Calculated properties

formula & symmetry & system & method & remark & result & observed \\
\hline
Ti3Te4 & C2/m & pressurized to 4.5 GPa & GAM & - & DOS within ~0.2 eV of E_F 0.769 states/eV per atom & - \\
VCoGe2 & P4/nmm & - & optB88-vdW & - & DOS within ~0.2 eV of E_F 0.807 states/eV per atom & - \\
Co & Pm-3n & - & HSE06 & doubtful: the run may have ended in a false, metastable or unconverged electronic or spin state & DOS within ~0.2 eV of E_F 0.417 states/eV per atom; electron spin polarization in an energy window around E_F -51.17 %; largest local spin magnetic moment μ_spin 2.188 μ_B & Co (P63/mmc): ordered moment = 1.72 μB (for Co, 0 K, neutron diffraction) \\
V3Co & Pm-3n & ε_[110] = +2%, uniaxial & PBEsol & doubtful: the average over energy may be far from the value at the Fermi level itself, and can even change the other way & DOS within ~0.2 eV of E_F 0.785 states/eV per atom & - \\
Ba2IrO4 & I4/mmm & biaxially strained by +2% in the (001) plane & WC & - & DOS within ~0.2 eV of E_F 0.605 states/eV per atom & - \\
XeF2 & Fm-3m & - & r2SCAN+D4 & doubtful: a missing or small moment may come from starting with too little spin, or none & DOS within ~0.2 eV of E_F 2.133 states/eV per atom; average Fermi velocity 1.648 10⁵ m/s; structural energy difference relative to the I4/mmm form 891.1 meV atom⁻¹ & - \\
IrCo2CuAl4 & R-3m & - & r²SCAN & - & DOS within ~0.2 eV of E_F 0.604 states/eV per atom & - \\
Nb8Au & I4/mmm & - & vdW-DF2 & - & DOS within ~0.2 eV of E_F 1.006 states/eV per atom & - \\
Mg2HfPb & P4/mmm & - & LDA & - & DOS within ~0.2 eV of E_F 0.434 states/eV per atom; average Fermi velocity 6.066 10⁵ m/s & - \\
LaCeCu2Si2 & P-3m1 & - & r2SCAN+SOC & - & DOS within ~0.2 eV of E_F 0.769 states/eV per atom; largest local spin magnetic moment μ_spin 0.754 μ_B; maximum absolute m_orb over all atomic sites 0.192 μ_B & - \\
Mn3Al & P4/mmm & - & PBEsol & - & DOS within ~0.2 eV of E_F 1.116 states/eV per atom; average Fermi velocity 2.097 10⁵ m/s & - \\
La3RuGa2Zn3 & P-62m & - & r²SCAN & - & DOS within ~0.2 eV of E_F 0.823 states/eV per atom; Voigt–Reuss–Hill shear modulus 27.82 GPa; Hill-averaged Young's modulus 71.66 GPa; second-order elastic constant C11 75.09 GPa; second-order elastic constant C12 39.67 GPa; second-order elastic constant C13 44.38 GPa & - \\
CoPd5 & P-6m2 & biaxially strained by +1.6% in the (0001) plane & vdW-DF & - & DOS within ~0.2 eV of E_F 1.466 states/eV per atom; electron spin polarization in an energy window around E_F -37.65 %; largest local spin magnetic moment μ_spin 1.996 μ_B & - \\
PtHg5 & P-62m & - & BEEF-vdW & - & DOS within ~0.2 eV of E_F 0.429 states/eV per atom & - \\
MnFeSe2 & P-4m2 & ε_[001] = +1.5%, uniaxial & TM & - & DOS within ~0.2 eV of E_F 0.489 states/eV per atom; average Fermi velocity 3.473 10⁵ m/s; electron spin polarization in an energy window around E_F 36.50 %; largest local spin magnetic moment μ_spin 2.173 μ_B & - \\
GaAl2C & R-3m & - & vdW-DF3-opt2 & - & DOS within ~0.2 eV of E_F 0.122 states/eV per atom & - \\
Hf6NO & R-3 & - & PBEsol & - & DOS within ~0.2 eV of E_F 0.505 states/eV per atom; Voigt–Reuss–Hill shear modulus 85.86 GPa; Hill-averaged Young's modulus 218.3 GPa; second-order elastic constant C11 266.7 GPa; second-order elastic constant C12 106.8 GPa; second-order elastic constant C13 105.7 GPa & - \\
Y2Pt4CdGa & P-3m1 & - & PBEsol & - & DOS within ~0.2 eV of E_F 0.434 states/eV per atom & - \\
CuGaTe2 & Pm & +1.6% biaxial strain parallel to (001), zero out-of-plane strain & LDA & - & DOS within ~0.2 eV of E_F 0.038 states/eV per atom & - \\
La4Ir3Ge & Pmm2 & - & MS-PBEl & - & DOS within ~0.2 eV of E_F 0.607 states/eV per atom & - \\
Ti6PdSe2 & P-62m & at the lattice parameters of Zr6PdSe2 & PBEsol & - & DOS within ~0.2 eV of E_F 0.889 states/eV per atom; Voigt–Reuss–Hill shear modulus 31.44 GPa; Hill-averaged Young's modulus 76.95 GPa; second-order elastic constant C11 89.79 GPa; second-order elastic constant C12 27.93 GPa; second-order elastic constant C13 22.91 GPa & - \\
L10 CoPt & P4/mmm & strained +3.38% in shear between [100] and [001] & WC & - & DOS within ~0.2 eV of E_F 1.110 states/eV per atom; average Fermi velocity 3.738 10⁵ m/s; electron spin polarization in an energy window around E_F -64.78 %; largest local spin magnetic moment μ_spin 1.932 μ_B; ΔE vs. the undeformed cell 6.916 meV atom⁻¹; shear stress 4.981 GPa & CoPt (P4/mmm): ordered moment = 1.7 μB (for Co, on a powder) \\
Zn3PrBi2 & P-3m1 & biaxially strained by +3.6% in the (0001) plane & SOGGA & - & DOS within ~0.2 eV of E_F 1.576 states/eV per atom; electron spin polarization in an energy window around E_F 78.88 %; largest local spin magnetic moment μ_spin 2.113 μ_B & - \\
ordered LaPd2Ga0.5Al1.5 & P-4m2 & - & mBEEF & doubtful & DOS within ~0.2 eV of E_F 0.705 states/eV per atom & - \\